DFT results

DFT-r2SCAN gives Ga3CuAs2Te2 in P-4m2, no. 115 ((110) biaxial strain, ε = +1%) an a of 4.120 Å, a cell parameter along the c axis of 11.88 Å, a calculated density of 5.580 g/cc, a ⟨dNN⟩ of 2.510 Å, a minimum first-shell coordination distance d_min of Cu of 2.550 Å and a largest Cu–ligand distance in the first coordination shell of 2.550 Å.

PET-OMAD-S (machine-learned potential) predicts that SrBrCl in F-43m, no. 216 has a V/N of 30.0 A^3/atom.

DFT-r2SCAN predicts that MgNaRb2F6 in Fm-3m, no. 225 has a V/N of 15.1 A^3/atom.

SevenNet-l3i5 (machine-learned potential) gives SnCdAg2S2Se2 in Fmm2, no. 42 (remark: without LO-TO splitting) a highest optical phonon frequency at Γ of 284 cm-1.

PET-OMat-S+D3(BJ) (machine-learned potential) gives OsAsSb in Pmn21 an E_f of -0.14 eV per atom.

DFT-HSE06 predicts that HfZrNiS4 in Cm (+2% biaxial strain in the (001) plane, other dimensions held) has a calculated smallest direct gap of 0.992 eV, a strain-induced change in total energy of 7.933 meV/atom and a mean in-plane stress (negative in compression) of 3.165 GPa.

DFT-HSE06 gives Re3Ta in P4/nmm, no. 129 a V/N of 15.5 A^3/atom.

evGW@r2SCAN gives CaSrBa2S4 in P2/m, no. 10 a calculated bandgap energy of 4.12 eV.

DFT-PBEsol predicts that ZnSrCl4 in I41/a, no. 88 has a V/N of 24.6 A^3/atom.

PBEsol+D3(BJ) gives MgZnGeSe2S2 in C2 a calculated bandgap energy of 1.75 eV.

MACE-MPA-0 (machine-learned potential) predicts that Zr2SrBaO6 in R3, no. 146 has a V/N of 16.2 A^3/atom.

vdW-DF2 predicts that Ge2Si3 in Cm has a V/N of 23.0 A^3/atom.

DFT (LDA) gives GaIn2AlTe2SeS in Cm, no. 8 a V/N of 29.2 A^3/atom.

LC-ωPBE predicts that Mo2SSe2Te in R3m, no. 160 ((0001) biaxial strain, ε = +2.4%) has a calculated bandgap energy of 3.55 eV.

DFT-PBEsol gives chalcopyrite SnCdAs2 ((110) biaxial strain, ε = +0.8%) a V/N of 28.2 A^3/atom.

SevenNet-l3i5+D3(BJ) (machine-learned potential) predicts that AgCNS in C2/c, no. 15 has an E_f of 0.18 eV per atom. In the lab, AgCNS (C2/c) shows a formation enthalpy of 88 kJ/mol (298 K).